Calculated properties

Q: What does B3LYP give for 1T-TiTe2 (P-3m1) (remark: it relaxed far from the starting structure)?
A: The computed band gap is 0.00 eV.
When it is measured, the band gap is 0 eV (metallic, no gap).

Task: estimate the optB86b-vdW result for γ-InSe.
Answer: lattice constant a 4.046 Å and lattice constant c 25.135 Å
In the lab, it shows a = 4 Å (rhombohedral, X-ray diffraction).